Simulation summary

Q: What does r2SCANh give for Tl₆SeI₄ (P4/mnc)?
A: The lattice parameter a is 9.326 Å and the unit-cell parameter c is 9.928 Å.
In the lab, it shows a = 9.18, c = 9.68 Å.

Task: estimate the AM05 result for Co2MnSn (Fm-3m).
Answer: Co spin moment 0.99 μ_B and Mn spin moment 3.07 μ_B
As measured, Co2MnSn (Fm-3m) has an ordered moment of 0.75 μB (L2_1, for Co) and an ordered moment of 4 μB (L2_1, for Mn).

Task: estimate the r2SCAN0 result for ilmenite-type NiTiO₃ (geometry optimized at the r²SCAN+U level).
Answer: calculated band gap E_g 5.55 eV

Task: estimate the HSE06 result for antifluorite Li₂O.
Answer: formation energy -1.89 eV atom⁻¹
As measured, it has a formation enthalpy of -596 kJ/mol, or -2.06 eV/atom (298 K).

Task: estimate the HSE06+D3 result for KYbW₂O₈ (C2/c).
Answer: Yb spin moment 0.99 μ_B

Q: What does vdW-DF-cx give for D024 TiPd3 (P63/mmc)?
A: The V/N is 14.5 Å^3/atom.
Experiment gives TiPd3 (Pm-3m) a volume of 13.94 Å³/atom (diffraction).

Q: What does r2SCAN+D4 give for 1T-TiS₂?
A: The lattice parameter a is 3.414 Å and the unit-cell parameter c is 5.790 Å.
In the lab, it shows a = 3.405 Å (CdI2 type).

Task: estimate the BLYP result for NaAsS₂ (P2₁/c) (remark: it relaxed far from the starting structure).
Answer: V/N 26.9 Å^3/atom
When it is measured, the volume is 23.13 Å³/atom (diffraction).

Q: What does revPBE+D3 give for alpha-BiB₃O₆?
A: The V/N is 11.2 Å^3/atom.
In the lab, it shows a volume of 11.13 Å³/atom (diffraction).

Q: What does optB88-vdW give for wurtzite CuH?
A: The elastic tensor component C33 is 148 GPa, the elastic tensor component C44 is 31.6 GPa and the elastic tensor component C66 is 31.8 GPa.

Q: What does r²SCAN give for monoclinic Cu₂GeS₃?
A: The longitudinal acoustic velocity (v_L) is 5.43 km s⁻¹ and the transverse acoustic velocity is 2.88 km s⁻¹.
Experimentally, Cu2GeS3 (Cc) has a longitudinal speed of sound of 5.66 km/s (298 K, ultrasonic).

Task: estimate the r2SCANh result for Cd12Ge17B8O58 (P-4) (on the r2SCAN structure).
Answer: calculated direct gap E_g^dir 3.77 eV